Computed values

orthorhombic RhSr2O2S2 [Imm2, orthorhombic], +2% biaxial strain parallel to (001)
functional: PBE
net spin moment: 0.11 μ_B/atom

monoclinic Ge3Si3N8 [Pm, monoclinic], -1.5% uniaxial deformation along [010]
functional: PBEsol
remark: doubtful
hole effective mass (harmonic mean over directions): 5.834 mₑ

monoclinic KCsGe2Br6 [Pm, monoclinic], -3% uniaxial deformation along [100]
functional: r²SCAN+D3(BJ)
E_strained − E_unstrained: 2.305 meV atom⁻¹
uniaxial tensile stress (negative in compression): -0.694 GPa

orthorhombic TlRbTe [Pnma, orthorhombic]
functional: PBEsol
atomic volume: 40.8 A^3/atom

ZnHgSeTe [P3m1]
functional: r2SCAN
bulk modulus K: 47 GPa

hexagonal DyH3O3 [P63/m, hexagonal]
functional: PET-OMat-S (machine-learned potential)
atomic volume: 8.8 A^3/atom
lab value: volume = 8.74 Å³/atom (diffraction)

KLaO2 [R-3m]
functional: PBEsol
remark: doubtful: it includes the strain energy of another functional's geometry
heat of formation: -2.87 eV per atom

monoclinic TaLaSr2As4 [C2/m, monoclinic]
functional: MACE-MPA-0 (machine-learned potential)
bulk modulus K: 59 GPa

H2CdO2 [P-3m1], +1% biaxial strain in the (0001) plane
functional: r²SCAN+D3(BJ)
calculated smallest valence-to-conduction band gap at the same k-point: 2.609 eV

orthorhombic SnHfPb2O6 [Amm2, orthorhombic]
functional: PBE
remark: doubtful: it includes the strain energy of another functional's geometry
total-energy difference E − E(ordered Pmm2): -8.044 meV atom⁻¹

tetragonal tungstia [P4/nmm, tetragonal], -3% biaxial strain parallel to (001)
functional: GW (G0W0@PBE)
calculated smallest valence-to-conduction band gap at the same k-point: 1.247 eV
lab value: unstrained WO3 (P21/c): smallest direct gap = 3.5 eV (direct optical gap, photoelectrochemical)

trigonal Al2GaP2As [P3m1, trigonal]
functional: PBEsol
total (electronic + ionic) dielectric constant: 11.7

orthorhombic TiNbGe2 [Cmmm, orthorhombic]
functional: PBE
remark: without LO-TO splitting
top zone-centre optical mode: 277 cm⁻¹

trigonal AlAgTi [P3m1, trigonal]
functional: PBE
bulk modulus K: 100 GPa

monoclinic ZrGePbO6 [P2, monoclinic]
functional: PBE
remark: doubtful: it includes the strain energy of another functional's geometry
heat of formation: -1.74 eV per atom

Zn4SSeTe2 [R3m]
functional: PBEsol
hole effective mass (harmonic mean over directions): 0.202 mₑ